formula  symmetry  system  theory  remark  highest zone-center phonon [cm-1]  lab value
ordered In0.5Ga0.5P0.5Sb0.5  Pmm2  +2% biaxial strain in the (001) plane, other dimensions held  CHGNet 0.3.0 (machine-learned potential)  doubtful: it relaxed to a cell whose proportions differ from the given one's by over 8%; without LO-TO splitting  227  -
ordered Sc0.5In0.5N  I4_1/amd  -  SevenNet-0+D3(BJ) (machine-learned potential)  without LO-TO splitting  460  -
SnPb4Ge5  Imm2  -  PET-OMat-S (machine-learned potential)  without LO-TO splitting  196  -
CuAg2Co  R3m  -  PET-OMat-S (machine-learned potential)  without LO-TO splitting  238  -
ordered InGa0.5Al0.5O3  R3  -  PBEsol  without LO-TO splitting  646  -
MgZnO2  Pmmn  -  PBE  without LO-TO splitting  593  -
α-Sn  Fd-3m  -  LDA  without LO-TO splitting  187  Sn (alpha-Sn, diamond structure, Fd-3m): highest zone-centre phonon = 197 cm⁻¹ (film, Raman spectroscopy)
ordered Ge0.4Sn0.6O2  Cmmm  -  MACE-MPA-0 (machine-learned potential)  without LO-TO splitting  733  -
PdCoSi2  P4/mmm  -  PBE  without LO-TO splitting  353  -
Nb2SrPbO6  P4/mmm  -  SevenNet-0 (machine-learned potential)  without LO-TO splitting  597  -
BN  -  2D form  r²SCAN  without LO-TO splitting  1362  -
InAg  Pm-3m  -  PBE  without LO-TO splitting  93  -
AlInO3  R3c  -  PBE  without LO-TO splitting  656  -
ordered In0.5Ga0.5P0.5As0.5  Pmm2  -  LDA  without LO-TO splitting  334  -
GeHf2N4  P2_1/m  -  SevenNet-l3i5 (machine-learned potential)  without LO-TO splitting  788  -
TaCo2Ni  Pmm2  -  PET-OMat-S (machine-learned potential)  without LO-TO splitting  257  -
ZnCaAsI  Pmm2  -  MACE-MPA-0 (machine-learned potential)  without LO-TO splitting  270  -
SiSSe  -  sheet  PET-MAD-S 1.6 (machine-learned potential)  without LO-TO splitting  526  -
NiIrSi  P6_3/mmc  -  PET-OMat-S (machine-learned potential)  without LO-TO splitting  381  -
Sn4Se5S3  Cm  +3% uniaxial strain along [001]  PBE+D3(BJ)  without LO-TO splitting  298  -
ordered In0.25Al0.75P0.5As0.5  Pmm2  on the lattice of GaAl3P2As2  PBE  without LO-TO splitting  441  -
ordered Sn0.5Ge0.25Si0.25  P-4m2  at 6 GPa  PBE+D3  without LO-TO splitting  366  -
AlGa2As3  Imm2  +0.8% biaxial strain in the (001) plane  PBEsol  without LO-TO splitting  351  -
L12 TaIr3  Pm-3m  -  r²SCAN  without LO-TO splitting  179  -